Computed values

* LiTaN2 [I-42d]: DFT (PBEsol) (remark: without LO-TO splitting) highest Γ-point phonon frequency 917 cm^-1
* Zn7Se2Te5 [C2/m]: DFT (PBEsol) (remark: without LO-TO splitting) highest Γ-point phonon frequency 230 cm^-1
* ordered HgS$_{0.5}$Se$_{0.5}$ [No. 115], fixed Cd$_2$SSe cell: DFT-LDA (remark: without LO-TO splitting) highest Γ-point phonon frequency 271 cm^-1
* Cu2GeO2 [C2/c]: DFT (PBEsol) (remark: without LO-TO splitting) highest Γ-point phonon frequency 584 cm^-1
* LaHfNi$_2$ [No. 38]: DFT (PBEsol) (remark: without LO-TO splitting) highest Γ-point phonon frequency 176 cm^-1
* HgTe (mercury telluride) [No. 216], ε$_{biax}$ = -3% in the (001) plane: MACE-MPA-0 (machine-learned potential) (remark: without LO-TO splitting) highest Γ-point phonon frequency 104 cm^-1; vs lab value: HgTe (zinc blende, F-43m): highest zone-centre phonon 116 cm⁻¹ (film, 1.5 K, resonant Raman scattering)
* ZrPb$_2$S$_5$Se [No. 156]: HSE06+D3(BJ) (remark: without LO-TO splitting) highest Γ-point phonon frequency 335 cm^-1
* NiGe (nickel germanide) [No. 59]: BEEF-vdW (remark: without LO-TO splitting) highest Γ-point phonon frequency 231 cm^-1
* Mn$_2$CuGe [No. 123]: N12 (remark: without LO-TO splitting) highest Γ-point phonon frequency 281 cm^-1
* Nb$_4$Rh$_4$Bi$_3$Sb [No. 215]: DFT (PBEsol) (remark: without LO-TO splitting) highest Γ-point phonon frequency 217 cm^-1
* MoVTe$_4$ [No. 187]: r2SCAN+rVV10 (remark: without LO-TO splitting) highest Γ-point phonon frequency 306 cm^-1
* K$_2$HgSiS$_3$Se [No. 8]: MACE-MPA-0 (machine-learned potential) (remark: without LO-TO splitting) highest Γ-point phonon frequency 470 cm^-1